First-principles data

formula, space group, system, method, remark, result, experiment
AlMnW2O8, Pc, -, DFT (r2SCAN), -, maximum atom-resolved spin moment 4.420 Bohr magnetons, -
BaFe2ZrO6, R3, -, DFT (r2SCAN), -, maximum atom-resolved spin moment 3.935 Bohr magnetons, -
LiFePO4 (LFP), I-4, spins ferromagnetic, DFT-PBE, -, maximum atom-resolved spin moment 3.524 Bohr magnetons, "LiFePO4 (olivine, orthorhombic, Pnma): ordered moment 4.09 μB (for Fe, quoted from earlier work)"
α-manganese telluride, -, +0.8% biaxial strain in the (0001) plane, SCAN, -, maximum atom-resolved spin moment 4.145 Bohr magnetons, "unstrained MnTe (NiAs type, P63/mmc): ordered moment 5 μB (for Mn)"
antifluorite potassium hexabromorhenate, -, +2.4% biaxial strain in the (001) plane, DFT-PBEsol, not the ground state, maximum atom-resolved spin moment 2.165 Bohr magnetons, -
pyrophanite (manganese titanate), R-3, -4.5% biaxial strain in the (0001) plane, PBE+U, -, maximum atom-resolved spin moment 4.551 Bohr magnetons, "unstrained MnTiO3 (R-3): ordered moment 4.55 μB (powder, for Mn, 4.2 K, neutron diffraction)"
NiCrO4 (nickel chromate), Cmcm, -0.5% uniaxial strain along [100], DFT-PBEsol, -, maximum atom-resolved spin moment 1.388 Bohr magnetons; E_strained − E_unstrained 0.161 meV/atom; uniaxial normal stress (compression negative) -0.898 GPa, -
V5Tl3O14, P31m, -, DFT (r2SCAN), -, maximum atom-resolved spin moment 0.000 Bohr magnetons, -
NaMnO2 (sodium manganese dioxide), P-1, at 4.5 GPa, MS2, -, maximum atom-resolved spin moment 3.554 Bohr magnetons, "NaMnO2 (P-1) at ambient pressure: ordered moment 2.92 μB (for Mn, neutron powder diffraction)"
CaMnO3 (calcium manganite), P6_3/mmc, -, PW91, not the ground state, maximum atom-resolved spin moment 2.611 Bohr magnetons, "CaMnO3 (perovskite, Pnma): ordered moment 2.7 μB (for Mn, 97% of Mn as Mn4+)"
Fe2OF3, Cmcm, -, SCAN, not the ground state, maximum atom-resolved spin moment 4.086 Bohr magnetons, -
calcite-type vanadium borate, -, spins alternating (0001) planes, rSCAN, -, maximum atom-resolved spin moment 1.792 Bohr magnetons, -
rutile-type nickel(II) fluoride, -, -, DFT-PBEsol, -, maximum atom-resolved spin moment 1.630 Bohr magnetons, "ordered moment 2 μB (tetragonal, for Ni, 23 K)"
LiMn, Pm-3m, -, PW91, -, maximum atom-resolved spin moment 4.094 Bohr magnetons, -
MnAgAsO4, P-1, -, PBE+U, -, maximum atom-resolved spin moment 4.620 Bohr magnetons, -
Ni16Cr6Si7 G phase, -, -, DFT-PBE, -, maximum atom-resolved spin moment 0.000 Bohr magnetons, -
ScMn2BiO6, R3, -, DFT (LDA), -, maximum atom-resolved spin moment 4.277 Bohr magnetons, -
NiO (nickel(II) oxide), R-3m, +1.8% shear strain between [1-100] and [0001], vdW-DF, -, maximum atom-resolved spin moment 1.319 Bohr magnetons, "unstrained NiO (NaCl type, rhombohedrally distorted, R-3m): ordered moment 1.8 μB (for Ni)"
Mn2CaSb2, P-3m1, at 4 GPa, DFT-PBEsol, -, maximum atom-resolved spin moment 3.408 Bohr magnetons, "Mn2CaSb2 (trigonal CaAl2Si2-type, P-3m1) at ambient pressure: ordered moment 2.8 μB (for Mn, neutron diffraction)"
KCoCrF6, C2/c, -, PBE+U, -, maximum atom-resolved spin moment 2.910 Bohr magnetons, -
Mn3V3C, Fd-3m, -, DFT-PBE, -, maximum atom-resolved spin moment 1.120 Bohr magnetons, -
V3RuO9, C2/c, -, DFT (r2SCAN), -, maximum atom-resolved spin moment 0.880 Bohr magnetons, -
TaFeSb, F-43m, on the lattice of VFeSb, DFT-PBEsol, -, maximum atom-resolved spin moment 0.000 Bohr magnetons, -
Co6MgGe6, P6/mmm, -, DFT-PBE, -, maximum atom-resolved spin moment 0.000 Bohr magnetons, -
Ni2Nb2ScO9, Cmc2_1, -, DFT (r2SCAN), -, maximum atom-resolved spin moment 1.350 Bohr magnetons, -
GdInN2, R-3m, -, DFT (r2SCAN), -, maximum atom-resolved spin moment 6.753 Bohr magnetons, -
V2NbLiO8, Pmmn, -, DFT (r2SCAN), -, maximum atom-resolved spin moment 0.000 Bohr magnetons, -
WNiSrBaO6, F-43m, -0.8% uniaxial strain along [001], PBEsol+U, -, maximum atom-resolved spin moment 1.714 Bohr magnetons, -
VMn2PO7, Cm, -, PBE+U, -, maximum atom-resolved spin moment 4.610 Bohr magnetons, -
Mn2SeTe, P-4m2, -, LAK, not the ground state, maximum atom-resolved spin moment 4.483 Bohr magnetons, -
V2NbHfO8, C2/m, -, DFT-PBE, -, maximum atom-resolved spin moment 1.428 Bohr magnetons, -
VSeO4, P21/c, spins ferromagnetic, AM05+U, -, maximum atom-resolved spin moment 1.054 Bohr magnetons, -